Computed values

crystal, space group, system, method, remark, result, experimental value
indium gold antimonide (InAuSb2), P3m1, on the lattice of InGaSb2, RPBE+D3, -, mean density of states in a window of roughly ±0.2 eV centred on EF 0.814 states/eV per atom, -
tetragonal WSi2, -, -1.2% uniaxial strain along [001], r2SCAN+SOC, -, mean density of states in a window of roughly ±0.2 eV centred on EF 0.070 states/eV per atom, -
iron nickel boride (FeNiB), Ima2, +1.2% uniaxial strain along [010], LDA, -, mean density of states in a window of roughly ±0.2 eV centred on EF 0.781 states/eV per atom; electron spin polarization in an energy window around EF -41.85 %; maximum local spin moment 2.077 μB, -
ScFeGe, P-62m, on the lattice of ScRuGe, LDA, -, mean density of states in a window of roughly ±0.2 eV centred on EF 0.605 states/eV per atom, -
Ni-Au-Sn compound NiAuSn8, C222, -, PBEsol, -, mean density of states in a window of roughly ±0.2 eV centred on EF 0.372 states/eV per atom, -
Ru-Ir compound Ru3Ir, Pmm2, -, r2SCAN+rVV10, -, mean density of states in a window of roughly ±0.2 eV centred on EF 0.797 states/eV per atom, -
Ag-Ni-Sn compound Ag2NiSn, F-43m, -1.5% uniaxial strain along [001], WC, -, mean density of states in a window of roughly ±0.2 eV centred on EF 0.441 states/eV per atom; average Fermi velocity 7.588 10⁵ m/s; energy relative to the unstrained structure 0.242 meV/atom; applied uniaxial stress (σ > 0 for tension) -0.250 GPa, -
fluorite-type PtGa2, Fm-3m, -, PBEsol, -, mean density of states in a window of roughly ±0.2 eV centred on EF 0.378 states/eV per atom; average Fermi velocity 10.69 10⁵ m/s; shear modulus (VRH average) 23.66 GPa; Young's modulus (Voigt–Reuss–Hill average) 66.99 GPa; elastic constant C11 155.3 GPa; elastic constant C12 121.5 GPa, -
thallium gallium antimonide (TlGa2Sb3), I-4m2, -, PBE, -, mean density of states in a window of roughly ±0.2 eV centred on EF 0.061 states/eV per atom, -
Mn-Pd-Ni compound MnPdNi2, P4mm, -, r²SCAN, -, mean density of states in a window of roughly ±0.2 eV centred on EF 0.819 states/eV per atom; electron spin polarization in an energy window around EF -65.37 %; maximum local spin moment 3.934 μB, -
cobalt nickel silicide (CoNi2Si6), Immm, "+2% uniaxial strain along [010], other dimensions held", r2SCAN+rVV10, -, mean density of states in a window of roughly ±0.2 eV centred on EF 0.131 states/eV per atom, -
hexagonal Ni2In, P6_3/mmc, -, LDA, "doubtful: the average over energy may be far from the value at the Fermi level itself, and can even change the other way", mean density of states in a window of roughly ±0.2 eV centred on EF 0.665 states/eV per atom, -
tantalum sulfide (TaS2), R-3m, -, LDA, -, "mean density of states in a window of roughly ±0.2 eV centred on EF 0.464 states/eV per atom; average Fermi velocity 5.545 10⁵ m/s; direction-averaged ωp 4.716 eV; Drude plasma frequency for light polarized in the basal plane 5.639 eV; free-carrier plasma energy in the c direction 1.768 eV; product of resistivity and electron mean free path, averaged over directions 13.40 10⁻¹⁶ Ω m²", "TaS2 (P63/mmc): plasma energy 2.98 eV (roughly, in the basal plane, from the integrated optical conductivity, on a single crystal), plasma energy 2.98 eV (single crystal, in the basal plane, in-plane reflectivity)"
NbReS2Te2, P-6m2, at 1 GPa, PBE+D3(BJ), -, mean density of states in a window of roughly ±0.2 eV centred on EF 1.004 states/eV per atom, -
ScBN2, Pmma, on the lattice of AlBN2, optB86b-vdW, -, mean density of states in a window of roughly ±0.2 eV centred on EF 0.177 states/eV per atom, -
tantalum niobium carbide (TaNbC2), P3m1, on the lattice of TaNbN2, vdW-DF-cx, -, mean density of states in a window of roughly ±0.2 eV centred on EF 0.687 states/eV per atom, -
Nb-W compound NbW, Cmmm, at 6 GPa, SCAN, -, mean density of states in a window of roughly ±0.2 eV centred on EF 0.574 states/eV per atom, -
cobalt germanide (CoGe), R-3m, -, PBEsol, -, mean density of states in a window of roughly ±0.2 eV centred on EF 0.842 states/eV per atom; average Fermi velocity 3.391 10⁵ m/s; electron spin polarization in an energy window around EF -14.73 %; maximum local spin moment 0.168 μB, -
TiCrCN, R3m, -, PBE, not the ground state, mean density of states in a window of roughly ±0.2 eV centred on EF 0.697 states/eV per atom; average Fermi velocity 2.567 10⁵ m/s; electron spin polarization in an energy window around EF 43.03 %; maximum local spin moment 1.718 μB, -
Sc3SnGe, Pm-3m, -, r²SCAN, -, mean density of states in a window of roughly ±0.2 eV centred on EF 0.549 states/eV per atom, -
TaV3N4, Pmm2, -, PBEsol, -, mean density of states in a window of roughly ±0.2 eV centred on EF 0.126 states/eV per atom, -
MoAsBr, P-6m2, -, WC, -, mean density of states in a window of roughly ±0.2 eV centred on EF 0.983 states/eV per atom, -
cobalt nickel arsenide (CoNiAs2), P-3m1, -1.6% uniaxial strain along [11-20], PBE, -, mean density of states in a window of roughly ±0.2 eV centred on EF 0.673 states/eV per atom; average Fermi velocity 4.338 10⁵ m/s; energy relative to the unstrained structure 1.354 meV/atom; applied uniaxial stress (σ > 0 for tension) -2.014 GPa, -
titanium tantalum vanadium silicide (TiTaVSi6), P2, -1% biaxial strain in the (100) plane, r²SCAN, -, mean density of states in a window of roughly ±0.2 eV centred on EF 0.271 states/eV per atom; energy relative to the unstrained structure 4.155 meV/atom; mean in-plane stress (negative in compression) -4.889 GPa, -